| crystal | space group | system | functional | remark | result | experiment |
|---|---|---|---|---|---|---|
| Ba2GeO6Ti | #123 | - | GW (G0W0@HSE06) | - | theoretical smallest direct gap 4.456 eV; median energy of the optical transitions 10.40 eV | - |
| hexagonal LiO | P63/mmc | - | AM05 | - | theoretical smallest direct gap 2.358 eV | optical gap 3.0 eV (powder, 295 K, UV/Vis diffuse reflectance) |
| CrF6 | #148 | - | mBEEF | - | theoretical smallest direct gap 1.985 eV | - |
| CsNbTe4Tl2 | #121 | - | HSE06 | - | theoretical smallest direct gap 2.344 eV | - |
| Sr2LiAgP2 | Pmm2 | - | HSE06 | - | theoretical smallest direct gap 0.568 eV; hole mass (harmonic mean over directions) 0.416 m_e | - |
| CH3Cl3Sn | #62 | at 3 GPa | r²SCAN0 | - | theoretical smallest direct gap 6.136 eV | - |
| PtS3Se3Sn2 | #156 | +1.6% biaxial strain in the (0001) plane | HSE06+D3 | - | theoretical smallest direct gap 1.933 eV; energy relative to the unstrained cell 5.893 meV/atom; mean in-plane stress, positive in tension 2.530 GPa | - |
| Ga2Se4Zn | #227 | - | HSE06 | - | theoretical smallest direct gap 1.551 eV | Ga2Se4Zn (defective stannite, I-42m): band gap 2.44 eV (single crystal, 0 K, temperature-dependent optical absorption) |
| AsCdNaO4 | #82 | - | HSEsol | - | theoretical smallest direct gap 4.420 eV; hole mass (harmonic mean over directions) 4.658 m_e | - |
| La2MoO6 | I-42m | - | evGW0@r²SCAN | - | theoretical smallest direct gap 6.198 eV | band gap 3.65 eV (powder, absorption edge from reflection spectrum) |
| BrNTi | #166 | +1.5% biaxial strain in the (0001) plane, other dimensions held | GW (G0W0@HSE06) | - | theoretical smallest direct gap 2.653 eV | - |
| C24H10F24N10Ir2 | #2 | - | vdW-DF-cx | - | theoretical smallest direct gap 2.895 eV | - |
| AgBi2LaLi2 | #164 | - | optB86b-vdW | doubtful: the gap is so narrow that the bands may be crossed or inverted | theoretical smallest direct gap 0.400 eV | - |
| O8Pb5S | #14 | -1% biaxial strain in the (001) plane | mTASK | - | theoretical smallest direct gap 3.911 eV | - |
| C6H8P2 | #14 | - | LDA | - | theoretical smallest direct gap 1.270 eV | - |
| Bi2Cu3KRb2 | #166 | - | HSE06 | - | theoretical smallest direct gap 1.815 eV; median energy of the optical transitions 3.505 eV | - |
| AlIn2Se3 | #1 | +3.6% uniaxial strain along [010] | rev-vdW-DF2 | - | theoretical smallest direct gap 0.420 eV | - |
| GeSi | #115 | +1% biaxial strain in the (100) plane | HSE06 | - | theoretical smallest direct gap 1.121 eV; median energy of the optical transitions 4.548 eV; energy relative to the unstrained cell 2.441 meV/atom; mean in-plane stress, positive in tension 1.967 GPa | - |
| monoclinic benzene (C6H6) | - | -1.5% biaxial strain in the (001) plane | r²SCAN+D3(BJ)-ATM | - | theoretical smallest direct gap 4.651 eV | - |
| Ca2Hf2S3O3 | Fmm2 | - | LDA | - | theoretical smallest direct gap 1.419 eV | - |
| B6P5Sb | #8 | - | HSE06 | - | theoretical smallest direct gap 1.370 eV | - |
| O8SrZn7 | #156 | - | MS0 | - | theoretical smallest direct gap 1.266 eV | - |
| Mo2O8PbSr | #82 | - | HSE06 | - | theoretical smallest direct gap 4.736 eV | - |
| Pb6Cd4Se4TeS5 | Pm | -1.5% uniaxial strain along [100] | HSE06 | - | theoretical smallest direct gap 0.902 eV | - |
| Cl16Ge3Sn3 | #1 | +4.5% uniaxial strain along [100] | rev-vdW-DF2 | - | theoretical smallest direct gap 1.501 eV | - |
| AuCs5O2Te | #123 | - | B1WC | - | theoretical smallest direct gap 2.386 eV; median energy of the optical transitions 7.292 eV | - |
| O5SSc2 | #1 | at 5 GPa | HSE06 | - | theoretical smallest direct gap 5.478 eV | - |
| Ga2O11Si3Sn | #1 | - | r²SCAN+D3(BJ) | - | theoretical smallest direct gap 3.220 eV | - |
| LiNaSSe3V2 | #12 | +1.5% biaxial strain in the (001) plane | GW (G0W0@HSE06) | - | theoretical smallest direct gap 1.120 eV | - |
| HgMgTe4Zn2 | #38 | -2% biaxial strain in the (010) plane | LDA | - | theoretical smallest direct gap 0.392 eV | - |
| Al4Ga4SSe7 | #156 | +1.5% biaxial strain in the (0001) plane | LDA | - | theoretical smallest direct gap 0.584 eV | - |
| C6H6N2OS2 | #4 | at 1 GPa | DD-PBE0 | - | theoretical smallest direct gap 3.620 eV | - |